Calculations on zinc-blende BeSe (space group F-43m) (-2.4% uniaxial strain along [111]) with PBE+D3(BJ) yield an E_strain of 5.154 meV per atom and a uniaxial stress (+ tensile, − compressive) of -4.089 GPa.
With r²SCAN, we obtain for cubic CdZnIn4O8 (space group F-43m, no. 216) (+1.5% [001] uniaxial strain, lateral dimensions fixed) (remark: doubtful) a hole effective mass (harmonic mean over directions) of 2.664 mₑ.
With r2SCAN+rVV10, we obtain for tetragonal K5NBr2 (space group P4/mmm, no. 123) a calculated energy gap of 0.0 eV.
Calculations on Pt2Mo-type VNi2 (-2% uniaxial strain parallel to [100]) with SCAN yield a D(E) averaged from about 0.2 eV below to about 0.2 eV above EF of 0.771 states/eV per atom and an average electron speed at the Fermi level of 3.866 10⁵ m/s.
With PBEsol, we obtain for trigonal silicon carbide (space group P3m1, no. 156) a unit cell dimension a of 3.080 angstrom, a c-axis length of 12.60 angstrom, a density of 3.216 g cm⁻³ and an average nearest-neighbour interatomic distance of 1.886 angstrom. When SiC (phase not stated) is measured, the density is 3180 kg/m³.
With vdW-DF-cx, we obtain for zinc-blende mercury telluride a cell volume per atom of 35 Å³ per atom. In experiments on it, the volume is 33.70 Å³/atom (diffraction).
With r²SCAN, we obtain for cubic cesium germanium bromide a hole effective mass (harmonic mean over directions) of 0.068 mₑ.
Calculations on orthorhombic Pt3In3Sn2 (space group Pmm2, no. 25) (under biaxial strain of +0.5% in the (100) plane) with PBE (remark: doubtful) yield a D(E) averaged from about 0.2 eV below to about 0.2 eV above EF of 0.396 states/eV per atom.
Calculations on rhombohedral GaAlO3 (space group R3c, no. 161) (+0.8% uniaxial strain parallel to [0001]) with PBEsol yield a hole effective mass (harmonic mean over directions) of 1.462 mₑ, an E_strain of 0.554 meV per atom and a uniaxial stress (+ tensile, − compressive) of 2.724 GPa.
Calculations on monoclinic ordered Al0.25In0.75N (space group Cm, no. 8) with mBJ yield a calculated lowest direct bandgap of 1.472 eV.
With LDA, we obtain for a 2D form of Hf2ZrTiN4Br4 (+2.25% in-plane biaxial strain) (remark: doubtful) an E_vac − E_VBM of 6.7 eV.
With PBE+D3(BJ), we obtain for hcp copper a cell volume per atom of 11 Å³ per atom. In the lab, Cu (Fm-3m) shows a volume of 11.83 Å³/atom (diffraction).
Calculations on CdZnF4 (space group Cmmm) with HSE06 yield a calculated energy gap of 5.3 eV.
Calculations on a 2D form of ordered Ga2Se0.5S2.5 with r2SCAN+D3(BJ) yield an E_vac − E_VBM of 6.1 eV.
With MACE-MPA-0 (machine-learned potential), we obtain for hexagonal ScIr6AsP3 (space group P-6, no. 174) a formation enthalpy of -0.5 eV per atom.
Calculations on tetragonal InGa2Sb2As (space group I-4m2, no. 119) with PET-OMAD-S (machine-learned potential) yield a G_Hill of 22.68 GPa, a modulus of elasticity (Hill average) of 59.00 GPa, a c11 of 84.56 GPa, a c12 of 23.40 GPa, a c13 of 39.24 GPa and a c33 of 71.00 GPa.